First-principles data

formula & space group & case & expt. & method & remark & result \\
\hline
TiTaW$_{2}$Co$_{12}$ & Amm2 & (001) in-plane biaxial strain of -0.75% & - & DFT-LDA & - & N(E) within ~0.4 eV of E$_{F}$ 0.961 states/eV per atom \\
Ag$_{4}$InBi & R3 & - & - & LAK & doubtful: it includes the strain energy of another functional's geometry & enthalpy of formation 0.2 eV/atom \\
KLaTi$_{2}$O$_{6}$ & Amm2 & - & - & HSE & - & calculated minimum direct energy gap 3.922 eV \\
CsNaF2 & R-3m & +1.5% biaxial strain in the (0001) plane & - & GGA-PBE & without LO-TO splitting & highest-frequency Γ mode without LO–TO splitting 248 cm-1 \\
In2GaNAs2 & P3m1 & - & - & r²SCAN & - & mean atomic volume 22 Å3/atom \\
Fe$_{2}$O$_{3}$ & R$\bar{3}$c & - & ordered moment 5 μB (α, corundum, for Fe) & r²SCAN & - & N(E) within ~0.2 eV of E$_{F}$ 0.933 states/eV per atom; spin polarization P close to the Fermi level -34.34 %; largest atomic spin magnetic moment 2.901 μ_B \\
Hf$_{3}$S$_{4}$Se$_{2}$ & - & two-dimensional structure, +0.75% equibiaxial in-plane strain & - & r²SCAN & doubtful & conduction band minimum below the vacuum level 4.9 eV \\
Nb$_{2}$CSi & Pmmn & - & - & LAK & - & N(E) within ~0.2 eV of E$_{F}$ 0.523 states/eV per atom \\
GaP & R$\bar{3}$m & (0001) in-plane biaxial strain of +2.4% & unstrained GaP (F-43m): electronic permittivity 9.1 (optical dielectric constant), refractive index 3.36 (at 640 nm) & GGA-PBEsol & doubtful & average high-frequency dielectric constant 12.92; zero-frequency electronic refractive index (directional average) 3.594 \\
SnSi$_{4}$Ge$_{5}$ & R3m & - & - & GGA-PBE & - & lattice constant a 4.041 angstrom; lattice constant c 49.74 angstrom; theoretical density 4.207 g/cm³; avg. NN distance r$_{NN}$ 2.450 angstrom; shortest Sn nearest-neighbour distance 2.572 angstrom; longest center-to-vertex distance in the Sn coordination polyhedron 2.616 angstrom \\
V$_{2}$O$_{5}$ & - & two-dimensional structure & - & GGA-PBE & - & lattice constant a 3.555 angstrom; b-axis lattice constant 6.349 angstrom; avg. NN distance r$_{NN}$ 1.703 angstrom; vertical distance between the top and bottom atoms 7.102 angstrom; shortest V nearest-neighbour distance 1.574 angstrom \\
Zn$_{5}$S$_{4}$Se & I$\bar{4}$m2 & (001) in-plane biaxial strain of +1.2% & - & r²SCAN & - & electron effective mass m* 0.18 m_e \\
W2Mo & Cmme & - & - & r²SCAN & - & lattice constant a 3.168 angstrom; b-axis lattice constant 4.492 angstrom; lattice constant c 13.39 angstrom; theoretical density 16.16 g/cm³; avg. NN distance r$_{NN}$ 2.734 angstrom; shortest W nearest-neighbour distance 2.734 angstrom \\
tetragonal ZrO$_{2}$ & - & - & a = 5.11 Å (tetragonal, face-centred fluorite-type cell), density 6.1 g/cm³ (tetragonal, theoretical density) & GGA-PBEsol & - & lattice constant a 3.576 angstrom; lattice constant c 5.165 angstrom; theoretical density 6.195 g/cm³; avg. NN distance r$_{NN}$ 2.068 angstrom; shortest Zr nearest-neighbour distance 2.068 angstrom; longest center-to-vertex distance in the Zr coordination polyhedron 2.068 angstrom \\
PdIr$_{3}$Ge$_{4}$ & Pm & cell parameters taken from PdNi$_{3}$Ge$_{4}$ & - & LAK & - & N(E) within ~0.2 eV of E$_{F}$ 0.309 states/eV per atom \\
CaV3Rh4O12 & Im-3 & - & - & PBE+U & - & total magnetic moment per atom 0.3 μB/atom \\
VW3MoC4N & Cm & +1.5% uniaxial strain along [100] & - & r²SCAN & - & lattice constant a 12.46 angstrom; b-axis lattice constant 2.882 angstrom; lattice constant c 5.717 angstrom; theoretical density 12.36 g/cm³; avg. NN distance r$_{NN}$ 2.162 angstrom; shortest Mo nearest-neighbour distance 2.168 angstrom \\
Ba$_{2}$TiSnO$_{6}$ & Fm$\bar{3}$m & (001) in-plane biaxial strain of -1.2% & - & GLLB-SC & - & calculated E$_{g}$ 5.4 eV \\
Co$_{2}$Al$_{5}$ & P6$_{3}$/mmc & (0001) in-plane biaxial strain of +1.5% & - & PET-OMAD-S (machine-learned potential) & - & elastic strain energy 4.827 meV per atom; average in-plane normal stress (+ tensile, − compressive) 3.727 GPa \\
HfTaC$_{2}$ & P4/mmm & - & - & r²SCAN & - & lowest ω$_{opt}$(Γ) (< 0 if imaginary) 159.3 cm-1 \\
tetragonal Na4Ag4SeSTe2 & I4mm & +3.6% biaxial strain in the (001) plane & - & r²SCAN & - & mean atomic volume 24 Å3/atom \\
Ga$_{5}$AlN$_{3}$Sb$_{3}$ & Pm & - & - & MACE-MPA-0 (machine-learned potential) & - & mean atomic volume 23 Å3/atom \\
SbPt7 & Fm-3m & - & - & AM05 & - & mean atomic volume 16 Å3/atom \\
MoNbS2Se2 & P-6m2 & on the lattice of MoReS2Se2 & - & GGA-PBE & - & calculated E$_{g}$ 0.0 eV \\
PdZnP$_{4}$ & Pc & -1% [001] uniaxial strain & - & GGA-PBE & - & hole effective mass m$_{h}$* harmonically averaged over directions 0.633 m_e \\
Zr3NbTi4Si8 & Pmm2 & +1.6% biaxial strain in the (010) plane & - & PET-MAD-S 1.6 (machine-learned potential) & - & mean atomic volume 17 Å3/atom \\
HgGa$_{2}$S$_{4}$ & Ama2 & - & - & GGA-PBEsol & doubtful & avg. NN distance r$_{NN}$ 2.305 angstrom \\
BiSc3Se2Te4 & - & sheet & - & HSE & doubtful & conduction band minimum below the vacuum level 4.7 eV \\
KCu$_{4}$Se$_{3}$ & P4/mmm & - & - & MACE-MPA-0 (machine-learned potential) & - & enthalpy of formation -0.4 eV/atom \\
ScGe$_{2}$SbTe$_{5}$ & P3m1 & (0001) in-plane biaxial strain of -1.5% & - & rev-vdW-DF2 & doubtful & electron effective mass m* 0.57 m_e \\
rock-salt BaO & Fm-3m & at 4 GPa & - & revTPSS & - & hole effective mass m$_{h}$* harmonically averaged over directions 0.969 m_e \\
PrAlGe & I4$_{1}$md & - & net moment 0.767 μB/atom (along c, at a low temperature, from the magnetisation, on a single crystal) & DFT-LDA & - & total magnetic moment per atom 0.7 μB/atom \\